[PBE] LaGa2 (P6/mmm): cell volume per atom = 24.2 Å^3/atom; vs experiment: volume = 23.79 Å³/atom (diffraction)
[r2SCAN] LaPt3Ge2 (P6/mmm): cell volume per atom = 18.7 Å^3/atom